Simulation summary

* rock-salt PbSe (Fm-3m), at 4 GPa: GGA-PBE shear modulus (Hill average) 31.56 GPa, Young's modulus (Hill average) 81.31 GPa, elastic constant C11 160.9 GPa, elastic constant C12 15.51 GPa, elastic constant C44 16.64 GPa [lab value: PbSe (Fm-3m) at ambient pressure: shear modulus = 26.2 GPa (isotropic average of measured elastic constants), C11 = 124 GPa (300 K), C12 = 19.3 GPa (300 K); PbSe (rock salt, Fm-3m) at ambient pressure: Young's modulus = 65.2 GPa (ultrasonic sound velocity), C44 = 16.42 GPa (195.8 K)]
* rhombohedral GaAuO2 (R-3m, #166): PET-OMAD-S (machine-learned potential) shear modulus (Hill average) 61.31 GPa, Young's modulus (Hill average) 163.8 GPa, elastic constant C11 245.0 GPa, elastic constant C12 96.29 GPa, elastic constant C13 108.4 GPa, elastic constant C33 437.1 GPa
* rhombohedral elemental antimony (R-3m, #166), pressure: 1 GPa: GGA-PBEsol shear modulus (Hill average) 30.19 GPa, Young's modulus (Hill average) 75.50 GPa, elastic constant C11 105.5 GPa, elastic constant C12 31.66 GPa, elastic constant C13 33.70 GPa, elastic constant C33 59.93 GPa [lab value: Sb (A7, R-3m) at ambient pressure: shear modulus = 20.7 GPa; Sb (R-3m) at ambient pressure: Young's modulus = 77.9 GPa (298 K), C11 = 99.4 GPa (295 K, quoted from Pace et al.), C33 = 42.7 GPa (single crystal, 293 K, ultrasonic); Sb (trigonal, R-3m) at ambient pressure: C13 = 27 GPa (single crystal, 298 K); Sb (α-As type, R-3m) at ambient pressure: C12 = 32.2 GPa]
* TiMoN2 (Imm2): GGA-PBEsol shear modulus (Hill average) 254.3 GPa, Young's modulus (Hill average) 611.4 GPa, Poisson's ratio (Hill average) 0.202, longitudinal speed of sound in a polycrystal 9.565 km/s, transverse speed of sound in a polycrystal 5.844 km/s, elastic Debye temperature 904.6 K
* zinc-blende GaSb (F-43m): GGA-PBEsol shear modulus (Hill average) 30.79 GPa, Young's modulus (Hill average) 77.10 GPa, elastic constant C11 81.11 GPa, elastic constant C12 37.22 GPa, elastic constant C44 38.62 GPa, Poisson's ratio (Hill average) 0.252 [lab value: shear modulus = 34.2 GPa (isotropic average of measured elastic constants), Young's modulus = 85 GPa (polycrystal, 298 K), C11 = 88.34 GPa (single crystal, 300 K), C12 = 40.23 GPa (cubic), C44 = 43.3 GPa (single crystal, 298 K, adiabatic), Poisson's ratio = 0.3 (sphalerite)]
* rhombohedral Al2InScN4 (R3m, #160): PET-OMat-S (machine-learned potential) shear modulus (Hill average) 126.4 GPa, Young's modulus (Hill average) 315.3 GPa, elastic constant C11 405.0 GPa, elastic constant C12 135.8 GPa, elastic constant C13 79.41 GPa, elastic constant C33 474.3 GPa
* C15 Ni2La: PET-OMAD-S (machine-learned potential) shear modulus (Hill average) 28.06 GPa, Young's modulus (Hill average) 77.62 GPa, elastic constant C11 137.4 GPa, elastic constant C12 97.17 GPa, elastic constant C44 35.05 GPa, Poisson's ratio (Hill average) 0.383
* trigonal Zn2CaAs2 (P-3m1, #164): PET-OMAD-S (machine-learned potential) shear modulus (Hill average) 35.38 GPa, Young's modulus (Hill average) 89.27 GPa, elastic constant C11 128.9 GPa, elastic constant C12 37.97 GPa, elastic constant C13 33.17 GPa, elastic constant C33 100.1 GPa
* antifluorite disodium selenide: GGA-PBEsol shear modulus (Hill average) 15.24 GPa, Young's modulus (Hill average) 38.06 GPa, elastic constant C11 45.87 GPa, elastic constant C12 14.95 GPa, elastic constant C44 15.09 GPa
* cubic ZnO (zinc monoxide) (F-43m, #216): PET-OMAD-S (machine-learned potential) shear modulus (Hill average) 38.65 GPa, Young's modulus (Hill average) 106.4 GPa, elastic constant C11 169.5 GPa, elastic constant C12 129.8 GPa, elastic constant C44 60.18 GPa, highest zone-centre vibration of the computed cell 525.5 cm⁻¹ [lab value: ZnO (P63mc): shear modulus = 45.5 GPa (single crystal, 298 K), Young's modulus = 127 GPa]
* L12 ZnPt3 (Pm-3m): GGA-PBEsol shear modulus (Hill average) 82.73 GPa, Young's modulus (Hill average) 223.3 GPa, elastic constant C11 317.7 GPa, elastic constant C12 212.7 GPa, elastic constant C44 112.2 GPa, Poisson's ratio (Hill average) 0.350
* tetragonal InScN2 (P4/mmm, #123): PET-MAD-S 1.6 (machine-learned potential) shear modulus (Hill average) 125.2 GPa, Young's modulus (Hill average) 309.6 GPa, elastic constant C11 391.2 GPa, elastic constant C12 75.20 GPa, elastic constant C13 125.2 GPa, elastic constant C33 324.6 GPa